Calculated properties

We ran SCAN+rVV10 on black P (space group Cmce) and found that its average volume per atom is 19.6 Å^3/atom. In the lab, P (Cmce) shows a volume of 19.03 Å³/atom (293 K, diffraction).
When TaV2SiC4 (space group P3m1) is calculated with DFT-PBEsol, the average volume per atom is 11.6 Å^3/atom.
We ran DFT-r2SCAN on CuAl3N2S2 (space group P-4m2) and found that its average volume per atom is 13.9 Å^3/atom.
When the Y-Zr-Rh compound Y2ZrRh3 (space group P-3m1) is calculated with r²SCAN+SOC, the average volume per atom is 19.2 Å^3/atom.